Calculated properties

When ReGaSi (P4/nmm, #129) is calculated with PBEsol, the volume is 13.5 Å³ per atom.
When HfTa<sub>2</sub>Mo<sub>3</sub>C<sub>6</sub> (P4/mmm, #123) is calculated with r2SCAN, the volume is 10.9 Å³ per atom.
When Ge<sub>8</sub>SiC (Imm2, #44) is calculated with vdW-DF-C09, the volume is 20.8 Å³ per atom.
When MgYGaGe<sub>2</sub> (P3m1, #156) is calculated with r2SCAN, the volume is 21.7 Å³ per atom.
When aluminum monoxide (Immm, #71) is calculated with PET-OMat-S (machine-learned potential), the volume is 13.0 Å³ per atom.
When Hf<sub>3</sub>TiSe<sub>5</sub>Te<sub>3</sub> (P3m1, #156) is calculated with r²SCAN+rVV10, the volume is 26.4 Å³ per atom.
We ran PBEsol on Hg<sub>6</sub>S<sub>2</sub>SeTe<sub>3</sub> (P3m1, #156) and found that its volume is 30.4 Å³ per atom.
We ran PET-OMAD-S (machine-learned potential) on Ti6PdCu (Pm-3) and found that its volume is 15.2 Å³ per atom.
When Rh<sub>3</sub>Sn (I4/mmm, #139) ((100)-plane biaxial strain: -3%) is calculated with PBEsol, the volume is 14.5 Å³ per atom.
When Ta<sub>3</sub>W<sub>2</sub> (R-3m, #166) is calculated with PET-OMat-S (machine-learned potential), the volume is 17.3 Å³ per atom.
We ran r²SCAN+D3(BJ)-ATM on CaClAt (P4/nmm, #129) and found that its volume is 29.8 Å³ per atom.
When TiTaWAl (F-43m, #216) is calculated with LDA, the volume is 15.7 Å³ per atom.
When KGeO<sub>6</sub>I (P312, #149) (+1.2% uniaxial strain parallel to [1-100]) is calculated with OFR2, the volume is 14.7 Å³ per atom.
We ran r²SCAN+SOC on RuO2 (P42/mnm) (-0.75% biaxial strain in the (001) plane) and found that its volume is 10.3 Å³ per atom. In experiments on unstrained RuO2 (P42/mnm), the volume is 10.46 Å³/atom (diffraction).
When sulfur (Cmme, #67) (under 1.5 GPa) is calculated with LDA, the volume is 20.2 Å³ per atom. As measured, S (Fddd) at ambient pressure has a volume of 25.76 Å³/atom (298 K, diffraction).
When HgIn<sub>2</sub>Te<sub>2</sub>Se<sub>2</sub> (P2, #3) is calculated with r2SCAN, the volume is 32.9 Å³ per atom.
We ran PET-OMAD-S (machine-learned potential) on Mg<sub>2</sub>Zn<sub>2</sub>S<sub>3</sub>Se (R3m, #160) and found that its volume is 21.6 Å³ per atom.
When Sc<sub>4</sub>La<sub>3</sub>BiO<sub>12</sub> (P1, #1) ((001)-plane biaxial strain: +2%) is calculated with r2SCAN, the volume is 13.8 Å³ per atom.
We ran HSE06 on La<sub>2</sub>YO<sub>3</sub> (P-3m1, #164) ((0001)-plane biaxial strain: -2.4%) and found that its volume is 15.5 Å³ per atom.
We ran MACE-MPA-0 (machine-learned potential) on HfAl<sub>2</sub>Mn<sub>3</sub> (P4/mmm, #123) and found that its volume is 14.2 Å³ per atom.
When ZrNiCuAl (P-3m1, #164) is calculated with HSE12s+SOC, the volume is 14.9 Å³ per atom.
When Ga<sub>5</sub>N<sub>2</sub>As<sub>3</sub> (Imm2, #44) is calculated with LDA, the volume is 17.1 Å³ per atom.
We ran r2SCAN on Tl<sub>2</sub>TaSI<sub>5</sub> (I4mm, #107) and found that its volume is 38.4 Å³ per atom.
We ran PET-OMat-S (machine-learned potential) on Cs2RbWO3F3 (R3) (remark: doubtful: the cells may differ in a second way, such as a distortion that only some of them made, so their differences needn't come from the stated change) and found that its volume is 21.3 Å³ per atom.
When NbAsP (P4/nmm, #129) is calculated with r2SCAN, the volume is 16.3 Å³ per atom.
When Cs3RbH4Se4 (P1) is calculated with HSE06, the volume is 33.9 Å³ per atom.
We ran optB88-vdW on Li<sub>2</sub>LaPd<sub>2</sub> (Fmmm, #69) and found that its volume is 19.6 Å³ per atom.
We ran PBEsol on TiTa<sub>2</sub>Ru (Immm, #71) and found that its volume is 16.0 Å³ per atom.
When Ti4SSe7 (P3m1) is calculated with r²SCAN+rVV10, the volume is 21.8 Å³ per atom.
When Ga<sub>2</sub>ZnGeO<sub>6</sub> (R3, #146) is calculated with HSE06, the volume is 9.7 Å³ per atom.
We ran PBEsol on 2H-silicon carbide (P6<sub>3</sub>mc, #186) and found that its volume is 10.3 Å³ per atom. When it is measured, the volume is 10.34 Å³/atom (diffraction).
When AgCuAl<sub>2</sub>S<sub>4</sub> (I-42m, #121) is calculated with PBEsol+D3(BJ), the volume is 18.9 Å³ per atom.